DFT results

BeCd7PbSi7As12P4 in P1 was studied in B3LYP, where its theoretical bandgap energy equals 1.4 eV.

Within HSE, CdPoO3 in R-3 is found to have a theoretical bandgap energy of 3.4 eV.

BaCaMgWO6 in P1 was studied in r²SCAN, where its theoretical bandgap energy equals 3.5 eV.

Experimentally, WO3 (P21/c) has a band gap of 2.7 eV. Within HSE, WO3 in P6mm is found to have a theoretical bandgap energy of 3.8 eV.

Zr3Ta3N in Fd-3m was studied in HSE, where its theoretical bandgap energy equals 0.0 eV.

Experimentally, Nb2O5 (phase not stated) has a band gap of 3.4 eV (n-type). Within HSE, Nb2O5 in P41212 is found to have a theoretical bandgap energy of 3.6 eV.

Within HSE, Ta2CS2 in P-3c1 is found to have a theoretical bandgap energy of 0.0 eV.

Experimentally, MgSiO3 (enstatite, Pbca) has a band gap of 8.8 eV (300 K, normal-incidence specular reflectance). Within r²SCAN, MgSiO3 in Pbcn is found to have a theoretical bandgap energy of 5.5 eV.

Rb3V5O14 in P31m was studied in HSE, where its theoretical bandgap energy equals 3.5 eV.

Within HSE, ordered Sr0.5Ca1.5O3 in P4/nmm is found to have a theoretical bandgap energy of 4.4 eV.

Within r²SCAN, Ga5Rh3GeO14 in R3 is found to have a theoretical bandgap energy of 2.1 eV.

Within HSE06 with spin-orbit coupling, BaPbS4 in C2 is found to have a theoretical bandgap energy of 2.2 eV.

In the lab, SiO2 (amorphous, fused silica) shows a band gap of 9.0 eV (298 K). coesite (SiO2) in C2/c was studied in r²SCAN, where its theoretical bandgap energy equals 6.5 eV.

BaLaMgAsO6 in F-43m was studied in HSE, where its theoretical bandgap energy equals 4.7 eV.

Experiment gives Sr2MgMoO6 (I4/m) a band gap of 2.7 eV (powder, diffuse reflectance). Sr2MgMoO6 in I4/m was studied in HSE, where its theoretical bandgap energy equals 3.5 eV.

W7N8 in P63/mmc was studied in r²SCAN, where its theoretical bandgap energy equals 0.0 eV.